## orthorhombic SrLaAuSTe2 (space group Cmcm)
hybrid DFT (HSE06) results
theoretical largest energy gap near the Fermi level: 1.446 eV
theoretical gap between the highest occupied and lowest unoccupied levels: 1.446 eV

## monoclinic In3Ga3PSb5 (space group Cm), B on the Ga site (B(Ga)) (site 1 of 3), B doping level: 16.7%
hybrid DFT (HSE06) results
theoretical largest energy gap near the Fermi level: 0.548 eV
theoretical gap between the highest occupied and lowest unoccupied levels: 0.548 eV

## ordered inverse spinel zinc orthotitanate, vanadium on the Ti site, sublattice concentration 1/4
DFT (PBEsol) results
theoretical largest energy gap near the Fermi level: 1.584 eV
theoretical gap between the highest occupied and lowest unoccupied levels: 0.185 eV
expt.: undoped Zn2TiO4 (cubic inverse spinel, Fd-3m): optical gap = 3.44 eV (direct Tauc plot, phase assigned within multiphase powder, diffuse reflectance Tauc plot)

## beta-silver aluminum oxide, Ta on the Al site (Ta(Al)), sublattice concentration 1/8
hybrid DFT (HSE06) results
theoretical largest energy gap near the Fermi level: 1.526 eV
theoretical gap between the highest occupied and lowest unoccupied levels: 1.526 eV
expt.: undoped AgAlO2 (Pna21): band gap = 2.83 eV

## orthorhombic selenium(IV) oxide (space group P212121), P on the O site (P(O)) (1-fold site), sublattice concentration 1/16
PBEsol+D3(BJ) results
remark: doubtful
theoretical largest energy gap near the Fermi level: 1.004 eV

## monoclinic Ba2GeSe4 (space group P21/m), Te on the Se site (Te(Se)) (site 2 of 3), sublattice concentration 1/16
B1WC results
theoretical largest energy gap near the Fermi level: 2.352 eV
theoretical gap between the highest occupied and lowest unoccupied levels: 2.352 eV

## rhombohedral NiCr2TiO6 (space group R3), neutral Ti-on-Cr antisite defect (Ti(Cr)) (site 1 of 2), cell size N_atoms = 40
DD-r²SCANH results
theoretical largest energy gap near the Fermi level: 2.304 eV
theoretical gap between the highest occupied and lowest unoccupied levels: 0.000 eV
total spin moment per cell: 14 Bohr magnetons
maximum local spin moment: 2.962 Bohr magnetons

## wurtzite boron phosphide, Sn on the B site (Sn(B)), sublattice concentration 1/36
hybrid DFT (HSE06) results
theoretical largest energy gap near the Fermi level: 1.551 eV
theoretical gap between the highest occupied and lowest unoccupied levels: 0.000 eV
expt.: undoped BP (F-43m): band gap = 2.0 eV (298 K)

## tetragonal AgZn2AlTe4 (space group I-42m), In on the Al site (In(Al)), sublattice concentration 1/4
DFT (PBEsol) results
theoretical largest energy gap near the Fermi level: 0.959 eV
theoretical gap between the highest occupied and lowest unoccupied levels: 0.959 eV

## post-perovskite MgGeO3 (space group Cmcm), In substituting for Mg, 1 in 6
DFT (r2SCAN) results
theoretical largest energy gap near the Fermi level: 2.758 eV
theoretical gap between the highest occupied and lowest unoccupied levels: 0.000 eV
expt.: undoped MgGeO3 (Pbca): optical gap = 5.68 eV (polycrystal, 295 K, diffuse reflectance)

## monoclinic Pb4S2SeTe (space group Pm), Cl on the S site (Cl(S)) (site 1 of 2), sublattice concentration 1/8
hybrid DFT (HSE06) results
theoretical largest energy gap near the Fermi level: 0.576 eV
theoretical gap between the highest occupied and lowest unoccupied levels: 0.000 eV

## tetragonal lead diselenide (space group I4/mcm), Lu on the Pb site (Lu(Pb)), Lu doping level: 12.5%
hybrid DFT (HSE06) results
theoretical largest energy gap near the Fermi level: 0.523 eV
theoretical gap between the highest occupied and lowest unoccupied levels: 0.000 eV